Experiment gives Co (β (HCP), P63/mmc) a mean surface energy of 2.1 J/m². Within EAM (force field), the α-cobalt(0001) surface (P6₃/mmc) (7.9 Å film) is found to have a surface formation energy of 2.30 J m⁻². Within LDA (VWN), vanadium on the tungsten site in tetragonal tungsten disilicide (20% V) is found to have a density of electronic states g(E) within roughly 0.4 eV on either side of the Fermi level of 0.231 states/eV per atom. A neutral vacant oxygen site (next to 6 Mg) in Mg₅CdO₆ (C2/m) (36-atom cell) was studied in PBE, where its mean outward relaxation of the nearest neighbours around the defect equals 0.034 Å and its largest displacement of a host atom equals 0.053 Å. Experimentally, BaZrO3 (Pm-3m) has a formation enthalpy of -1780 kJ/mol (298 K, Barin's thermochemical tables). Within LDA, BaZrO3 (Imma) (remark: doubtful: it includes the strain energy of another functional's geometry) is found to have a heat of formation of -3.67 eV per atom. Within RPBE, the (110) surface plane of LiI (lithium iodide) (Fm3̄m) (8.4 Å film) (remark: doubtful: it includes the strain energy of another functional's geometry) is found to have a surface formation energy of 0.08 J m⁻². Antimony on the silicon site in MoSiAs (P4/nmm) (1 in 8) was studied in PET-OMAD-S (machine-learned potential), where its substitutional energy equals 2.27 eV. Within vdW-DF-cx, a slab cut parallel to the (010) plane of NbMn (about 11 Å thick ({110} on the underlying cubic axes), with Cr for the outermost Mn) is found to have a theoretical electronic band gap of 0.00 eV. In the lab, GaSb (F-43m) shows a work function of 4 eV (single crystal, (100) face, p-type). The (100) surface of GaSb (I-4m2) (16.3 Å film) was studied in LDA, where its WF equals 4.42 eV. Within PBE, the Al₃N₂As(112̄0) surface (P3m1) (9.8 Å film) (remark: doubtful: it includes the strain energy of another functional's geometry) is found to have a surface formation energy of 0.32 J m⁻². the YSc₂InN₄(100) surface (I4̄m2) (9.3 Å film) was studied in PET-OMAD-S (machine-learned potential), where its surface formation energy equals 1.02 J m⁻². the ordered Hf₀.₅Zr₀.₅Si(010) surface (Pmc2₁) (5.3 Å film) was studied in SevenNet-0 (machine-learned potential), where its surface formation energy equals 2.07 J m⁻². Within HSE06@PBE, the AlGa₂PAs₂(100) surface (Imm2) (4.0 Å film) is found to have a theoretical smallest direct gap of 2.645 eV. α-quartz BeF2 (P3121) was studied in HSE06@PBE, where its theoretical electronic band gap equals 10.87 eV. Within PBE0@PBE, the Al₂CS(112̄0) surface (R3m) (6.9 Å film) is found to have an ionisation energy of 5.80 eV. Zinc on the lithium site in AgLiTcCl₆ (R3) (1 in 4) was studied in PBEsol, where its lattice parameter a equals 6.224 Å, its lattice parameter c equals 17.37 Å, its ⟨dNN⟩ (dopant site, 6-fold coordination) equals 2.454 Å and its volume change per atom equals 0.804 %. Within WC, the BaPbSSe(112̄0) surface (R3m) (6.8 Å film) (remark: doubtful: it includes the strain energy of another functional's geometry) is found to have a surface formation energy of 0.69 J m⁻². the BaClBr(100) surface (P4/nmm) (7.4 Å film) was studied in PBE, where its ionisation energy equals 7.09 eV. Experiment gives Na2SeO3 (P21/c) a volume of 14.03 Å³/atom (293 K, diffraction). Within PBE, Na₂SeO₃ (sodium selenite) (P321) (remark: doubtful: the cell isn't fully relaxed) is found to have a volume of 15.4 A^3/atom. Y₂Al₂GeSi (Amm2) was studied in PBE, where its theoretical electronic band gap equals 0.00 eV. A neutral vacant aluminum site (site 1 of 3) in Sc₄GaAl₃N₈ (Pm) (32-atom cell) was studied in PBEsol, where its mean outward relaxation of the nearest neighbours around the defect equals 0.176 Å and its largest displacement of a host atom equals 0.215 Å. Gallium on the tin site (site 2 of 4) in SnSTe (P3m1) (25% Ga) was studied in LDA, where its density of electronic states g(E) within roughly 0.4 eV on either side of the Fermi level equals 0.389 states/eV per atom. ordered PtGe₀.₅Si₀.₅ (Pmc2₁) was studied in PET-MAD-S 1.6 (machine-learned potential), where its lowest zone-centre optic mode frequency (negative when imaginary) equals -32.31 1/cm. Within PET-OMAD-S (machine-learned potential), Sc8AlInN10 (P2/m) is found to have a volume of 11.0 A^3/atom. Within PBEsol, K2H4O2BrCl5 (P1) (remark: doubtful) is found to have a hole eff. mass (directional harmonic avg.) of 3.889 m₀. The (11-20) surface of CdZn4S4Se (R3m) (5.9 Å film) was studied in PBEsol, where its electron affinity (EA) equals 3.67 eV. Within LDA, a neutral Al vacancy (site 2 of 2) in InAl2Sb3 (P3m1) (24-atom cell, from the pure elements) (remark: doubtful) is found to have a formation enthalpy of 2.04 eV. A slab cut parallel to the (112̄0) plane of Hf (hafnium) (about 10 Å thick, with Sc for the outermost Hf) was studied in PBEsol, where its theoretical electronic band gap equals 0.00 eV. Experiment gives LiGaO2 (Pna21) a volume of 10.75 Å³/atom (diffraction). beta-lithium gallate was studied in r2SCAN, where its volume equals 10.8 A^3/atom. Within PBEsol, zinc on the aluminum site (next to 2 Al and 1 In) in ordered LaAl₁.₅In₀.₅ (Pmm2) (8.33% Zn) is found to have a lattice parameter a of 3.807 Å, a cell parameter along the b axis of 4.693 Å, a lattice parameter c of 8.149 Å, a ⟨dNN⟩ (dopant site, 3-fold coordination) of 2.687 Å and a volume change per atom of -0.347 %. The (100) surface plane of LiAlBr₄ (lithium tetrabromoaluminate) (Cmmm) (16.8 Å film) was studied in PBEsol, where its electron affinity (EA) equals 5.37 eV. As measured, ZrO2 (tetragonal, P42/nmc) has a mean surface energy of 0.9 J/m² (nanostructure, surface enthalpy, nanocrystalline samples, area from XRD crystallite size, oxide melt solution calorimetry). The (100) surface plane of ZrO₂ (zirconia) (P4₂/nmc) (5.4 Å film) was studied in PBE (remark: doubtful: it includes the strain energy of another functional's geometry), where its surface formation energy equals 1.56 J m⁻². Experimentally, InAs (F-43m) has a formation enthalpy of -58.6 kJ/mol, or -0.304 eV/atom (298 K). Within rev-vdW-DF2, 2H-indium arsenide (remark: doubtful: it includes the strain energy of another functional's geometry) is found to have a heat of formation of -0.17 eV per atom.